At the DFT (PBEsol) level, In3Ga2AlAs6 (space group C222) shows an elastic Debye temperature of 281.4 K. At the DFT (PBEsol) level, high quartz (SiO2) (remark: without LO-TO splitting) shows a top optical phonon of 1179 cm⁻¹. Experimentally, SiO2 (P42/mnm) has a highest zone-centre phonon of 966.2 cm⁻¹ (Raman). At the DFT (PBEsol) level, GaAlB2N4 (space group P3m1) shows a hole mass (harmonic mean over directions) of 0.814 m_e, a shear modulus (Hill average) of 139.8 GPa, a Young's modulus (Hill average) of 353.4 GPa, an elastic constant C11 of 417.1 GPa and an elastic constant C12 of 162.8 GPa. At the PET-OMat-S (machine-learned potential) level, In2GaAl3N6 (space group Cm) ((001) in-plane biaxial strain of +1.5%) shows a volume of 12.7 Å³ per atom. According to r2SCAN+D3(BJ)-ATM, LiNbS3 (space group R3c) ((0001) in-plane biaxial strain of -3%) has a mean electron mass of 0.86 electron masses. At the MACE-MPA-0 (machine-learned potential) level, SrRuO2S (space group P4/mmm) shows an energy of formation of -1.31 eV per atom. According to DFT (PBE), InGaPSb (space group P3m1) ((0001) in-plane biaxial strain of -2.4%) (remark: without LO-TO splitting) has a top optical phonon of 320 cm⁻¹. According to r2SCAN+SOC, TaMoPt2 (space group Pmm2) (in the WMoPt2 lattice) has a theoretical band gap of 0.00 eV. According to MACE-MPA-0 (machine-learned potential), B2AsSb (space group P-4m2) has a volume of 16.0 Å³ per atom. According to DFT (PBE), Fe2Co3Ni3 (space group P-4m2) ((001) in-plane biaxial strain of -2.4%) has a net moment of 1.49 μB per atom. At the PBE+U level, RbFeP3O9 (space group R3) shows a lattice constant a of 10.58 Å and a lattice constant c of 7.221 Å. At the rev-vdW-DF2 level, GeSi4C5 (space group R3m) shows an energy of formation of 0.49 eV per atom. At the CHGNet 0.3.0+D3(BJ) (machine-learned potential) level, Cs2ScAgCl6 (space group I4/mmm) shows a volume of 28.5 Å³ per atom. At the DFT (PBEsol) level, SnPbS2 (space group R-3m) shows a volume of 24.7 Å³ per atom. According to DFT (PBE), fluorite-type NiSi2 has a lowest optical phonon at the zone centre (negative if imaginary) of 296.5 cm⁻¹. At the DFT (PBEsol) level, AgTaO3 (space group R-3c) (-0.75% [0001] uniaxial strain) shows a mean transverse strain of 0.276 %. According to PBE+D3(BJ), AsF5 (space group I4/m) has a density of 3.284 g/cm³, a mean distance to the nearest neighbour of 1.753 Å, a lattice constant a of 6.675 Å, a lattice constant c of 3.857 Å and a mean distance from the As site to its 6 nearest neighbours of 1.788 Å. At the DFT (PBE) level, TiVO4 (space group Cm) shows a largest spin moment on one atom of 0.723 μB. According to PET-OMat-S (machine-learned potential), Sc5In2N7 (space group R-3m) (+1.5% biaxial strain in the (0001) plane) has a volume of 12.2 Å³ per atom. According to DFT (LDA), AuI (space group P42/ncm) has a mean electron mass of 0.48 electron masses. According to DFT (PBE), Cu3Sc2AlO6 (space group C2/m) has an energy of formation of -2.25 eV per atom. At the PET-MAD-S 1.6 (machine-learned potential) level, BiNb2Ge2Sb (space group P4mm) ((100) in-plane biaxial strain of +0.8%) shows a volume of 20.0 Å³ per atom. According to PET-OMat-S (machine-learned potential), GdY (space group R-3m) (remark: not the ground state; without LO-TO splitting) has a top optical phonon of 96 cm⁻¹. At the DFT (PBEsol) level, MoTaW2 (space group Cmm2) (in the TiTaW2 lattice) shows a density of states within about 0.2 eV of the Fermi level of 0.393 states/eV per atom, a mean Fermi velocity of 7.271 10⁵ m/s, a Drude plasma energy (mean over directions) of 6.772 eV and a resistivity times mean free path, ρλ (mean over directions) of 9.579 10⁻¹⁶ Ω m². At the DFT (PBE) level, PtNiGeSi (space group P21) (-2.25% [100] uniaxial strain) shows a density of states within about 0.2 eV of the Fermi level of 0.444 states/eV per atom, an energy relative to the unstrained cell of 2.044 meV/atom and a uniaxial stress, positive in tension of -1.908 GPa. According to PBE+D3(BJ), Na3BiSe3 (space group P213) has a hole mass (harmonic mean over directions) of 1.622 m_e. At the DFT (PBE) level, PIrO3 (space group P4mm) (pressure: 5 GPa) shows a density of states within about 0.2 eV of the Fermi level of 0.505 states/eV per atom. According to DFT (PBE), TiSiC2 (space group P-4m2) has an energy of formation of -0.06 eV per atom. At the r2SCAN+D3(BJ)-ATM level, a two-dimensional (2D) nanosheet of GaSe (in-plane uniaxial ε = +1.5%, ⊥ shortest lattice translation) shows an energy relative to the unstrained cell of 1.669 meV/atom and a uniaxial stress, positive in tension of 1.157 N/m. At the DFT (PBEsol) level, BaPbZr2O6 (space group Amm2) shows a theoretical smallest direct gap of 3.280 eV. According to SevenNet-l3i5+D3(BJ) (machine-learned potential), a two-dimensional (2D) nanosheet of GeSnSe4 (+1.6% equibiaxial in-plane strain) has an energy relative to the unstrained cell of 4.706 meV/atom and a mean in-plane stress, positive in tension of 1.120 N/m. At the DFT (PBEsol) level, GaAlPAs (space group Pmm2) shows a theoretical smallest direct gap of 1.330 eV.